DFT results

LAK gives ordered CdSnSe$_{1.5}$Te$_{0.5}$ in P4mm, tetragonal a theoretical band gap E$_g$ of 0.00 eV.

DFT (r2SCAN) predicts that ordered ZrSi$_{0.5}$Ge$_{0.5}$ in Fm-3m, cubic (at 12 GPa) has a theoretical band gap E$_g$ of 0.00 eV.

hybrid DFT (HSE06) gives rhombohedral diantimony triselenide in R-3m, rhombohedral a theoretical band gap E$_g$ of 0.31 eV. Experimentally, Sb2Se3 (phase not stated) has a band gap of 1.2 eV (direct, approximate).

HISS gives SrRuTeO6 in P312 (-0.75% biaxial strain in the (0001) plane) a theoretical band gap E$_g$ of 2.99 eV.

hybrid DFT (HSE06) predicts that ordered CdSe$_{0.8}$Te$_{0.2}$ in R3m, rhombohedral has a theoretical band gap E$_g$ of 0.87 eV. Experimentally, CdSe0.8Te0.2 (alloy, P63mc) has a band gap of 1.56 eV (film, optical absorption).

hybrid DFT (HSE06) gives BaAg$_2$SiSe$_2$Te$_2$ in Fmm2, orthorhombic (+3% [001] uniaxial strain, lateral dimensions fixed) a theoretical band gap E$_g$ of 1.37 eV.

SCAN predicts that Mo$_3$Sb in Pm-3n, cubic (+1% isotropic strain within the (001) plane) has a theoretical band gap E$_g$ of 0.00 eV.

PBEsol+DMFT predicts that TaFe6Ga in P4/mmm (-1.5% uniaxial strain along [001]) has a theoretical band gap E$_g$ of 0.00 eV.

BEEF-vdW predicts that CoCuAl$_4$ in C2/m, monoclinic has a theoretical band gap E$_g$ of 0.00 eV.

DFT (r2SCAN) gives a sheet of Ge2Bi2Se5 (+1% biaxial strain in its plane) a theoretical band gap E$_g$ of 0.79 eV.

DFT-PBEsol predicts that CaLaIrNi in Amm2, orthorhombic has a theoretical band gap E$_g$ of 0.00 eV.

DFT-PBEsol gives CoInPd$_4$ in Pm, monoclinic a theoretical band gap E$_g$ of 0.00 eV.